monoclinic lead carbodiimide [P2₁/m, No. 11] was studied in HSE, where its calculated min. direct gap equals 2.68 eV. Within r2SCAN+rVV10, triclinic RbKI₂Br₄ [P1̄, No. 2] is found to have a calculated min. direct gap of 1.93 eV. trigonal LuMgAlC₂ [P3m1, No. 156] was studied in r²SCAN, where its calculated min. direct gap equals 1.46 eV. Within HSE, CuSiSe2Br [Pmn21] is found to have a calculated min. direct gap of 0.95 eV. trigonal ThZr(CN₂)N₂ [P3m1, No. 156] was studied in HSE, where its calculated min. direct gap equals 2.98 eV. Within HSE, magnesium scandium selenide spinel is found to have a calculated min. direct gap of 2.03 eV, a density of 4.10 g/cm³ and an energy relative to the most stable decomposition products of -8 meV/atom. As measured, it has an optical gap of 2.3 eV (a weak edge, below a stronger one near 2.8 eV, at 295 K, from a Tauc plot of absorption, on a powder). rhombohedral BaMg₂(AsO₄)₂ [R3̄, No. 148] was studied in HSE, where its calculated min. direct gap equals 5.76 eV. Within HSE, tetragonal RbAg₂PS₄ [I4̄2m, No. 121] is found to have a calculated min. direct gap of 2.77 eV. orthorhombic CaB₃C₂N [Amm2, No. 38] was studied in HSE, where its calculated min. direct gap equals 1.53 eV, its density equals 2.30 g/cm³ and its energy relative to the most stable decomposition products equals 22 meV/atom. Within HSE, orthorhombic TlCuZrSe₃ [Cmcm, No. 63] is found to have a calculated min. direct gap of 1.08 eV. cubic Tl₃TaS₄ [I4̄3m, No. 217] was studied in HSE, where its calculated min. direct gap equals 3.37 eV. In experiments on it, the band gap is 2.6 eV. monoclinic K₃TlAl₄Te₈ [Cc, No. 9] was studied in HSE, where its calculated min. direct gap equals 2.59 eV and its calculated band gap with SOC equals 2.49 eV.